DFT results

formula	space group	system	method	result	lab value
RhPt	R-3m	under biaxial strain of +0.8% in the (0001) plane	DFT-PBEsol	lowest Γ-point phonon frequency excluding acoustic modes (imaginary reported as negative) 128.1 1/cm	-
TiSi₂O₆	C222	under an applied pressure of 3 GPa	DFT-PBEsol	V/N 15.3 A^3/atom	-
YAlO3	I4/mcm	-	DFT (r2SCAN)	V/N 10.0 A^3/atom	YAlO3 (P63/mmc): volume = 12.34 Å³/atom (diffraction)
Ge₂SiC₃	P3m1	-	rev-vdW-DF2	mean density of states in a window of roughly ±0.2 eV centred on EF 0.198 states/eV per atom	-